Ti$_{2}$TaGe [Fm$\bar{3}$m] (with the lattice vectors of Ti$_{2}$TaSn) was studied in PBEsol, where its electron-phonon coupling constant λ equals 0.528 and its 300 K electron mean free path equals 2.650 nm.

W$_{4}$C$_{2}$SiGe [P$\bar{6}$m2] was studied in rSCAN, where its formation enthalpy equals 0.12 eV/atom.

Cu$_{2}$HgIn$_{2}$S$_{5}$ [Cm] was studied in r²SCAN, where its a-axis lattice constant equals 20.69 Å, its unit cell dimension b equals 3.967 Å, its lattice parameter c equals 5.593 Å, its ρ$_{calc}$ equals 5.385 g/cc, its mean nearest-neighbor separation equals 2.359 Å and its angle β between the conventional lattice vectors a and c equals 105.4 degrees.

Within LDA, SrLaFe2O6 [Fm-3m] (remark: doubtful: it includes the strain energy of another functional's geometry) is found to have an alloy formation enthalpy from the Pm$\bar{3}$m parent compounds SrFeO$_{3}$ and LaFeO$_{3}$ of -39.54 meV per atom.

Experimentally, unstrained InN (wurtzite, P63mc) has a band gap of 0.7 eV (298 K, approximate). Within HSE06, wurtzite InN [P6$_{3}$mc] (sheared by +4.5% between the [1$\bar{1}$00] and [0001] axes) is found to have a theoretical VBM–CBM gap of 0.60 eV.

Within PBEsol, Y$_{3}$IrPd$_{2}$Al$_{3}$ [P$\bar{6}$2m] is found to have a K$_{0}$ of 109 GPa.

Within r²SCAN, InAl$_{3}$N$_{3}$P [Pm] (-2.25% biaxial strain in (001), no Poisson relaxation) is found to have a mean nearest-neighbor separation of 1.943 Å, a shortest P–neighbor distance in the first coordination shell of 2.228 Å and a maximum first-shell P–neighbour separation r$_{max}$ of 2.300 Å.

Experimentally, SeOF2 (Pca21) at ambient pressure has a volume of 16.44 Å³/atom (diffraction). SeOF$_{2}$ [Pca2$_{1}$] (pressurized to 2 GPa) was studied in r2SCAN+D3(BJ), where its average volume per atom equals 14.3 Å^3/atom.

Sn$_{2}$Ge$_{3}$Se$_{6}$ [C2] was studied in r²SCAN, where its density of states within about 0.4 eV of the Fermi energy equals 0.300 states/eV per atom.

MgCdPb$_{2}$P$_{4}$ [I$\bar{4}$] was studied in LMBJ, where its m$_{e}$* equals 0.08 m0.

Cd$_{2}$BeSeTe$_{2}$ [P3m1] was studied in PET-OMAD-S (machine-learned potential) (remark: without LO-TO splitting), where its highest phonon wavenumber at q = 0 (without LO–TO splitting) equals 506 1/cm.

Within HSE06, Sc$_{2}$AgGa [P4/mmm] (remark: doubtful: it includes the strain energy of another functional's geometry) is found to have a formation enthalpy of -0.50 eV/atom.

monoclinic BaCaIn2AsP [C2/m, #12] was studied in PBEsol, where its theoretical min. direct gap equals 0.335 eV.

triclinic NaAuCdSiS2Se2 [P1, #1] (on the lattice of NaAgCdSiS2Se2) was studied in PBEsol (remark: without LO-TO splitting), where its highest phonon wavenumber at q = 0 (without LO–TO splitting) equals 518 1/cm.

Within evGW0@r2SCAN, B2AsSb [R3m] (+3% uniaxial strain along [1-100], other dimensions held) is found to have a theoretical min. direct gap of 1.807 eV.

Ba$_{2}$LaTaO$_{6}$ [Fm$\bar{3}$m] was studied in r²SCAN, where its lowest q = 0 optical phonon frequency ν$_{opt}$ (minus sign if imaginary) equals -140.8 1/cm.